formula, symmetry, system, expt., functional, remark, highest optical phonon frequency at Γ [1/cm]
ordered In1.5Al1.5NAs2, No. 156, -, -, PBEsol, without LO-TO splitting, 679
Ni2Si, No. 189, -, -, PBEsol, without LO-TO splitting, 405
L10 MnAl, -, -, -, r2SCAN, without LO-TO splitting, 330
LaCo2Ga2, I4/mmm, -, -, HSE06, without LO-TO splitting, 293
γ-TaNO, -, +2.4% biaxial strain in the (100) plane, "unstrained TaNO (P21/c): highest zone-centre phonon 835 cm⁻¹ (powder, Raman at ambient conditions)", r2SCAN, without LO-TO splitting, 959
chalcopyrite CdGeP2, No. 122, -, -, r2SCAN, without LO-TO splitting, 383
LiYNiSi, F-43m, on the lattice of LiYPdSi, -, AM05, without LO-TO splitting, 377
AgAlSe2, No. 156, +1.5% uniaxial strain along [1-100], -, PBE0, without LO-TO splitting, 366
ZnAl2O4 spinel, -, -1% biaxial strain in the (110) plane, "unstrained ZnAl2O4 (Fd-3m): highest zone-centre phonon 758 cm⁻¹ (single crystal, Raman)", PBEsol, without LO-TO splitting, 764
Sr2OTe, No. 129, -, -, PBEsol, without LO-TO splitting, 397
ordered In0.4Al0.6P, No. 119, -, -, PBEsol, without LO-TO splitting, 447
B2 TiCo, -, +2.25% shear strain between [001] and [110], -, r2SCAN, without LO-TO splitting, 250